Simulation summary

1. Ge2PBr (No. 31), sheet, 1 layer thick: LDA theoretical band gap 1.1 eV
2. W, (3 1 1) surface plane, film thickness 5.8 Å: PBE density of states within about 0.2 eV of the Fermi level 0.912 states/eV per atom
3. NbP (niobium phosphide) (No. 109), (1 1 0) surface plane, film thickness 8.2 Å: SevenNet-0 (machine-learned potential) surface energy 1.6 J/m²
4. Ag2GeS3 (No. 36), (1 0 0) surface plane, film thickness 17.5 Å: HSE06@PBE electron affinity 4.4 eV
5. B3AlP2As2 (No. 8): GFN1-xTB (tight binding) volume 15 Å³ per atom
6. GeBiSbTe4 (No. 160), sheet, 1 layer thick: HSE06 (remark: doubtful: the step to a band edge, which was taken from another method's bands, may not hold here) theoretical band gap 0.6 eV [experiment: bulk GeBiSbTe4 (trigonal, R-3m): band gap = 0.2 eV]
7. Mo4SSe7 (No. 6), H_i (q = 0) center, 24-atom cell, μi = μi(pure element): rev-vdW-DF2 formation energy 1.1 eV
8. SiGeC2 (No. 115), Ge_C (q = 0) center (next to 2 Ge and 2 Si), 32-atom cell, μi = μi(pure element): PBEsol formation energy 3.7 eV
9. MoS2, Re substituting for Mo in a sheet, 14.3% Re: PBEsol (remark: doubtful: the moment doesn't fit the electron count, so bands are partly filled on this k-mesh) theoretical widest gap near the Fermi level 1.686 eV, theoretical gap between filled and empty levels 0.000 eV
10. NbMoSe2S2 (No. 156): SCAN density of states within about 0.4 eV of the Fermi level 0.370 states/eV per atom
11. Sn3H (tin hydride), sheet: PBE lattice constant a 4.688 Å, height between the outermost atoms 11.99 Å
12. CoAl2 (P2/m), (001) surface, 19.0 Å film: LDA density of states within about 0.2 eV of the Fermi level 0.591 states/eV per atom
13. LiBeBO3 (No. 2), (0 1 0) surface plane, film thickness 11.9 Å: PET-OMat-S (machine-learned potential) surface energy 1.2 J/m²
14. HfSiO4 (No. 141): AM05 (remark: doubtful: it includes the strain energy of another functional's geometry) formation energy -3.2 eV per atom [experiment: formation enthalpy = -3.542 eV/atom (powder, 298 K, drop solution calorimetry)]
15. CdBiS2Cl (No. 62), (0 0 1) surface plane, film thickness 6.3 Å: PBEsol surface energy 0.5 J/m²
16. KO3Br (No. 160), (11-20) surface plane, film thickness 8.9 Å: r²SCAN+D3(BJ)-ATM ionization potential 6.9 eV
17. ZrTiC2 (zirconium titanium carbide) (No. 123), V_C (q = 0) center (next to 4 Ti and 2 Zr), 32-atom cell, μi = μi(pure element): MACE-MPA-0 (machine-learned potential) formation energy 0.3 eV
18. spinel Zr3N4: PET-OMat-S (machine-learned potential) formation energy -1.6 eV per atom
19. chalcopyrite AgGaS2 (No. 122): PBEsol (remark: doubtful) mean electronic relative permittivity 7.514, long-wavelength refractive index (mean over directions) 2.741 [experiment: electronic permittivity = 5.7 (chalcopyrite), refractive index = 2.4 (chalcopyrite, mid-infrared)]
20. ZrGeTe (No. 129): PBEsol volume 21 Å³ per atom [experiment: volume = 21.42 Å³/atom (diffraction)]
21. 4H-SnS2, sheet, 1 layer thick: PBE+D3 electron affinity 5.1 eV [experiment: SnS2 (P-3m1): electron affinity = 4.2 eV]
22. Rh, (111) film, approx. thickness 11 Å, Pt instead of the outermost Rh: LDA theoretical band gap 0.0 eV
23. TiTaC2 (titanium tantalum carbide) (No. 123), Zr_Ta center, on 1 of 8 sublattice sites: r2SCAN (remark: doubtful) density of states within about 0.4 eV of the Fermi level 0.250 states/eV per atom
24. Hf-Mn-Co compound Hf2MnCo (No. 123): PET-MAD-S 1.6 (machine-learned potential) volume 15 Å³ per atom
25. MgGeN2 (No. 160): HSE06@PBE theoretical smallest direct gap 1.501 eV [experiment: MgGeN2 (Pna21): band gap = 4.28 eV (film, optical transmittance)]
26. HgPb2SnS4 (P2/m): SevenNet-0 (machine-learned potential) highest zone-centre vibration of the computed cell 230.2 cm⁻¹
27. AlInSc2O6 (R3): PBEsol mean electron effective mass 0.46 electron masses
28. Ga3AlN4 (Cm), (010) surface, 4.7 Å film: LDA mean distance to the nearest neighbour 1.835 Å, distance between the film's outermost nuclei 3.207 Å, shortest distance between two atoms 1.779 Å
29. Hf2ZrTiO8 (P-42m), neutral O vacancy (4-fold site), 24-atom cell, from the pure elements: PBEsol formation energy 5.8 eV
30. SnGeO4 (No. 65), (0 1 0) surface plane, film thickness 13.1 Å: PBEsol ionization potential 7.5 eV
31. Sn4S7Se (No. 6): PBE+D3(BJ) (remark: doubtful) hole mass (harmonic mean over directions) 1.047 m_e
32. HfMoP (hafnium molybdenum phosphide) (No. 189): PBE lattice constant a 6.929 Å, lattice constant c 3.417 Å, density 10.71 g/cm³, mean distance to the nearest neighbour 2.577 Å, shortest distance between two atoms 2.446 Å